Calculated properties

compound; symmetry; case; theory; volume [Å³/atom]; expt.
tantalum ruthenium vanadium nitride Ta2Ru2VN5; P-6m2; -; PBEsol; 10.0; -
La4S2TeSeH4; C2/m; +0.75% equibiaxial strain in (010); PBEsol; 19.0; -
MoGe2; P6222; -; PBEsol; 14.8; MoGe2 (Pnma): volume = 15.65 Å³/atom (diffraction)
Ni-Au-Sn compound Ni2AuSn2; P3m1; -; LDA; 16.3; -
ε-indium monoselenide; -; -; PET-OMat-S+D3(BJ) (machine-learned potential); 29.3; -
Ru2CoAl4; R-3m; +2% uniaxial strain along [11-20]; HSE06; 14.1; -
Sc2InAl3N6; Pm; -; PBEsol; 10.0; -
Ni3InSn2; P6/mmm; +1.5% biaxial strain in the (0001) plane; SG4; 17.1; -
zirconium niobium molybdenum nitride ZrNbMoN3; P6322; -; rSCAN; 11.0; -
magnesium metasilicate (MgSiO3); R32; -; r²SCAN+D3(BJ)-ATM; 8.6; MgSiO3 (Pbca): volume = 10.41 Å³/atom (diffraction)
HgZn3Se2Te2; R3m; -; HSEsol; 26.5; -
MgAgAs-type ScAuSn; -; at 8 GPa; PBEsol; 20.6; ScAuSn (F-43m) at ambient pressure: volume = 22.04 Å³/atom (diffraction)
Ag4BC; P4/mmm; -; HSE06; 14.7; -
Ti-In compound Ti3In; Pm-3n; -; MACE-MPA-0 (machine-learned potential); 18.2; -
Pt-Pd-Co compound PtPdCo4; F-43m; -; r2SCAN; 12.4; -
calcium titanium oxide Ca2TiO4; I4/mmm; -; HSE06; 12.4; -
cesium potassium calcium hydride CsKCaH4; I4mm; -; PET-OMAD-S+D3(BJ) (machine-learned potential); 19.6; -
BeZnSi2As4; I-42m; -; r2SCAN; 20.1; -
strontium potassium thallium oxide SrKTlO2; C2/m; -; r²SCAN+D3(BJ); 20.6; -
Ba-Sr-Ga compound BaSrGa; F-43m; -; PET-MAD-S 1.6 (machine-learned potential); 43.2; -
Mg2Si2P3As; C2; -; LDA; 20.9; -
Li2ZnSiS4; Pmn21; -; r2SCAN; 19.3; -
Ba2CaSeO6; Fm-3m; -; TM; 13.8; -
β-cristobalite silicon dioxide; I-42d; -0.8% equibiaxial strain in (001); PBEsol; 15.0; unstrained SiO2 (P3121): volume = 12.62 Å³/atom (diffraction)